Computed values

At the PBE0 level, BaSr3Zr4O12 (barium strontium zirconium oxide) (P-42m) (+1% equibiaxial strain in (001), other strain components zero) shows a calculated E_gap of 5.7 eV.
At the HSE06 level, IrPtCuAl6 (P4mm) shows a calculated E_gap of 0.0 eV.
At the HSE06 level, LaTaN2O (P2_1/c) shows a calculated E_gap of 2.3 eV. As measured, LaTaN2O (monoclinic perovskite, C2/m) has a band gap of 1.95 eV (powder, UV-vis diffuse reflectance).
According to evGW@r²SCAN, KTlO (C2/m) has a calculated E_gap of 2.4 eV.